We ran r2SCAN on NaInH4 (#63) and found that its density is 2.63 g/cm³, its energy above the convex hull of competing phases is 73 meV atom⁻¹ and its cohesive energy of the solid is 2.17 eV/atom.

When RbCa8Ga9Ta2WSi6O42 (#5) is calculated with r²SCANh, the net magnetization is 0.00 Bohr magnetons per atom.

We ran r2SCAN on a (001)-oriented surface of Hf4TaC4N (#87) and found that its surface formation energy is 1.69 J m⁻².

We ran an optimally tuned hybrid (PBE-based, with a spin-orbit correction) on YAP (YAlO3) and found that its offset of the lowest direct gap above the band gap, calculated with the optimally tuned hybrid is 0.00 eV.

We ran r2SCAN on ScHfZrCo3Si3 (#33) and found that its heat of formation is -0.80 eV/atom.

When a Cu interstitial (Cu_i) in Be3N2 (#194) is calculated with r²SCAN, against HSE06's band edges, the donor level below the CBM is 0.23 eV and the deepest defect level measured from the nearest band edge is 0.79 eV.

When Ca2MgMoO6 (P21/c) is calculated with r2SCAN, the density is 4.29 g/cm³, the energy above the convex hull of competing phases is 0 meV atom⁻¹ and the cohesive energy of the solid is 5.74 eV/atom.

When NbCr2C2 (#63) is calculated with r2SCAN, the heat of formation is -0.07 eV/atom.

We ran r2SCAN on Sc2Ge2O7 (#92) and found that its heat of formation is -2.75 eV/atom.

When Fe8VO3(PO4)(P2O7)3 (#1) is calculated with r²SCAN+U, the modulus of rigidity is 47 GPa and the Young's modulus is 122 GPa.

When Ca3Al2As2Se2 (#166) is calculated with r²SCAN+rVV10, the incompressibility is 60 GPa.

We ran r²SCAN+rVV10 on ordered In0.5Al0.5F3 (#148) and found that its density is 4.44 g/cm³, its energy above the convex hull of competing phases is 3 meV atom⁻¹ and its cohesive energy of the solid is 4.84 eV/atom.

We ran r²SCAN+rVV10 on CsTh2As3 (#194) and found that its density is 6.98 g/cm³, its energy above the convex hull of competing phases is 3 meV atom⁻¹ and its cohesive energy of the solid is 5.10 eV/atom.

We ran HSE06 on orthorhombic Al2Mo3O12 and found that its theoretical smallest direct gap is 5.32 eV and its theoretical fundamental gap including spin–orbit effects is 5.27 eV.

When CaMg7O8 (#69) is calculated with HSE06, the net magnetization is 0.00 Bohr magnetons per atom.

We ran r²SCANh on Cu15In8GaAl8S32 (#81) and found that its net magnetization is 0.00 Bohr magnetons per atom.

We ran r2SCAN on Heusler TiMnCo2 (#225) and found that its heat of formation is -0.38 eV/atom.

When a (013)-oriented surface of Nd2Ni2In (#71) (spin-restricted) is calculated with r2SCAN, the work function is 3.24 eV.

When RbCu2VSe2S2 (Ama2) is calculated with r2SCAN, the density is 4.18 g/cm³, the energy above the convex hull of competing phases is -1 meV atom⁻¹ and the cohesive energy of the solid is 3.94 eV/atom.

We ran r2SCAN on Nb3AsS6 (#193) and found that its V/N is 19.0 Å³ per atom.

We ran r2SCAN on the (10-11) surface of Cu3Nb7O19 (P63/m) (remark: may be polar) and found that its surface formation energy is 1.12 J m⁻².

In experiments on In2Se3 (R3m), the band gap is 1.25 eV (alpha (3R), rhombohedral layered, 300 K, scanning tunnelling spectroscopy). We ran G0W0@r²SCAN on In2Se3 (#160) (start: r²SCAN) and found that its G0W0-corrected r2SCAN minimum direct band gap is 1.66 eV and its direct QP gap minus fundamental QP gap (G_0W_0 from r2SCAN) is 0.16 eV.

We ran r2SCAN on Ti5Pt2Cu3In3Sn2 (#8) and found that its net magnetization is 0.00 Bohr magnetons per atom.

We ran r2SCAN on Ta3Si (#82) and found that its V/N is 16.8 Å³ per atom.